{"formula": "Ta₂Co", "sg": "I4/mcm, no. 140", "case": "uniaxially strained by -0.8% along [001]", "observed": "unstrained Ta2Co (I4/mcm): volume 15.49 Å³/atom (diffraction)", "xc": "DFT-r2SCAN", "V/N [Å3/atom]": 15.3}
{"formula": "BP", "sg": "P4₂/mnm, no. 136", "xc": "TPSS", "hole effective mass (harmonic mean over directions) [m0]": 0.391}
{"formula": "Ni₄Si", "sg": "P4/nmm, no. 129", "xc": "DFT-r2SCAN", "computed energy gap [eV]": 0.00}
{"formula": "C₂H₃P", "sg": "Cmc2₁, no. 36", "case": "under 3 GPa pressure", "xc": "DD-r²SCANH", "computed E_g^dir [eV]": 4.923}